Simulation summary

MoBr2F (C2/m, no. 12)
functional: r2SCAN+rVV10
largest atomic moment: 1.32 μB
magnetisation: 0.00 T
lead of parallel spins over the best other order: -244 meV per magnetic atom

calcite-type VBO3 (R-3c, no. 167)
functional: HSE06
largest atomic moment: 1.60 μB
magnetisation: 0.52 T
lead of parallel spins over the best other order: 3 meV per magnetic atom
experiment: net moment 0.362 μB/atom (from static magnetisation)

YMn2AsF4 (Pmm2, no. 25)
functional: r2SCAN+U
largest atomic moment: 3.97 μB
magnetisation: 0.00 T
size of the spin polarisation at Fermi level: 0.0 %
lead of parallel spins over the best other order: -71 meV per magnetic atom

LaMnO3 (Pm-3m)
functional: r2SCAN
largest atomic moment: 3.33 μB
magnetisation: 0.79 T
size of the spin polarisation at Fermi level: 100 %
experiment: LaMnO3 (orthorhombic perovskite, Pnma): ordered moment 3.87 μB (powder, for Mn, earlier experiment)

Gd2TiPt5Se (I4/mmm)
functional: r2SCAN
largest atomic moment: 7.02 μB
magnetisation: 0.00 T
size of the spin polarisation at Fermi level: 0.0 %
lead of parallel spins over the best other order: -4 meV per magnetic atom

Nb4Co8Al3Si (P4/mmm, no. 123)
functional: r2SCAN
largest atomic moment: 1.27 μB
magnetisation: 0.51 T
size of the spin polarisation at Fermi level: 99 %
lead of parallel spins over the best other order: 76 meV per magnetic atom

Mo2O5 (C2/c, no. 15)
functional: HSE06
largest atomic moment: 1.39 μB
magnetisation: 0.00 T

Fe3Mo2Cl12 (P1)
functional: r2SCAN+U+rVV10
largest atomic moment: 3.58 μB
magnetisation: 0.12 T
lead of parallel spins over the best other order: -48 meV per magnetic atom

KMo6S8 (R-3, no. 148)
functional: r2SCAN
largest atomic moment: 0.12 μB
magnetisation: 0.05 T
size of the spin polarisation at Fermi level: 39 %
lead of parallel spins over the best other order: 4 meV per magnetic atom

CsFeCrO4 (Pna21, no. 33)
functional: r2SCAN+U
largest atomic moment: 3.66 μB
magnetisation: 0.27 T
lead of parallel spins over the best other order: -180 meV per magnetic atom

Ra6Pr2Co4O15 (Cc, no. 9)
functional: r2SCAN
remark: 4f moments left out; the magnetic order is undecided
largest atomic moment: 2.73 μB
magnetisation: 0.21 T
lead of parallel spins over the best other order: -69 meV per magnetic atom

Na5Ni3O8 (C2/m, no. 12)
functional: r2SCAN
remark: the magnetic order is undecided
largest atomic moment: 0.87 μB
magnetisation: 0.07 T
lead of parallel spins over the best other order: 0.0 meV per magnetic atom

Sc5PtP (P3m1)
functional: r2SCAN
largest atomic moment: 0.56 μB
magnetisation: 0.07 T
size of the spin polarisation at Fermi level: 6 %
lead of parallel spins over the best other order: 4 meV per magnetic atom

Na2FeSiS4 (I222, no. 23)
functional: r2SCAN
largest atomic moment: 3.30 μB
magnetisation: 0.22 T
lead of parallel spins over the best other order: 0.0 meV per magnetic atom

Rb4CuSi2O7 (P-1, no. 2)
functional: r2SCAN
largest atomic moment: 0.62 μB
magnetisation: 0.00 T
lead of parallel spins over the best other order: -1 meV per magnetic atom

Fe2SiO6 (P312)
functional: r2SCAN+U
largest atomic moment: 4.05 μB
magnetisation: 0.00 T
lead of parallel spins over the best other order: -33 meV per magnetic atom

MnO (P3, no. 143)
functional: r2SCAN+U
largest atomic moment: 4.01 μB
magnetisation: 0.00 T
lead of parallel spins over the best other order: -131 meV per magnetic atom
experiment: MnO (rocksalt with rhombohedral distortion below the Neel temperature, Fm-3m): ordered moment 4.892 μB (for Mn)

LiV4O5 (I4/m, no. 87)
functional: r2SCAN+U
largest atomic moment: 2.00 μB
magnetisation: 0.00 T
size of the spin polarisation at Fermi level: 0.0 %
lead of parallel spins over the best other order: -234.3 meV per magnetic atom

MnPd2 (Pnma, no. 62)
functional: r2SCAN
largest atomic moment: 4.16 μB
magnetisation: 0.00 T
size of the spin polarisation at Fermi level: 0.0 %
lead of parallel spins over the best other order: -88 meV per magnetic atom
experiment: ordered moment 4 μB (orthorhombic, powder, for Mn, sample with 32 at% Mn, neutron diffraction)

Sr2CuO2F2 (I4/mmm, no. 139)
functional: r2SCAN
largest atomic moment: 0.50 μB
magnetisation: 0.00 T
lead of parallel spins over the best other order: -72 meV per magnetic atom

Li2AgFeO4 (I-4m2, no. 119)
functional: r2SCAN+U
largest atomic moment: 3.95 μB
magnetisation: 0.00 T
lead of parallel spins over the best other order: -176 meV per magnetic atom

ZnCoMoCl7 (Cmc21, no. 36)
functional: PBE
largest atomic moment: 2.26 μB
magnetisation: 0.00 T

GdMgAu2 (P63/mmc, no. 194)
functional: PBE
largest atomic moment: 6.97 μB
magnetisation: 0.00 T
size of the spin polarisation at Fermi level: 0.0 %
lead of parallel spins over the best other order: -2 meV per magnetic atom

Li2CoSiO4 (Cm)
functional: r2SCAN+U
largest atomic moment: 2.49 μB
magnetisation: 0.00 T
lead of parallel spins over the best other order: -21 meV per magnetic atom

NaMn2Cl6 (C2, no. 5)
functional: r2SCAN
largest atomic moment: 4.16 μB
magnetisation: 0.53 T
size of the spin polarisation at Fermi level: 100 %
lead of parallel spins over the best other order: 18.7 meV per magnetic atom

OsBr4 (Cmmm, no. 65)
functional: r2SCAN
largest atomic moment: 1.12 μB
magnetisation: 0.00 T
lead of parallel spins over the best other order: -9.5 meV per magnetic atom

FeO(OH) (P21/c, no. 14)
functional: r2SCAN+U
largest atomic moment: 3.92 μB
magnetisation: 0.00 T
lead of parallel spins over the best other order: -193 meV per magnetic atom
experiment: FeO(OH) (α (goethite), Pnma): ordered moment 4 μB (for Fe); FeO(OH) (goethite, Pnma): saturation magnetisation 0.0025 T (weak moment from uncompensated spins at vacancies)

KMnSn3O8 (Cm, no. 8)
functional: r2SCAN+U
remark: the magnetic order is undecided
largest atomic moment: 3.34 μB
magnetisation: 0.27 T
lead of parallel spins over the best other order: 0.0 meV per magnetic atom

UNi (P63/mmc, no. 194)
functional: r2SCAN
remark: the magnetic order is undecided
largest atomic moment: 1.85 μB
magnetisation: 0.23 T
size of the spin polarisation at Fermi level: 23 %
lead of parallel spins over the best other order: -34 meV per magnetic atom

Cr3VS4 (P-1, no. 2)
functional: r2SCAN
largest atomic moment: 3.33 μB
magnetisation: 0.00 T
lead of parallel spins over the best other order: -160 meV per magnetic atom

spinel LiCrGeO4 (Imma, no. 74)
functional: r2SCAN+U
largest atomic moment: 2.43 μB
magnetisation: 0.00 T
lead of parallel spins over the best other order: -12 meV per magnetic atom

HfFe2Be (I4/mmm, no. 139)
functional: r2SCAN
largest atomic moment: 2.22 μB
magnetisation: 0.00 T
size of the spin polarisation at Fermi level: 0.0 %
lead of parallel spins over the best other order: -12 meV per magnetic atom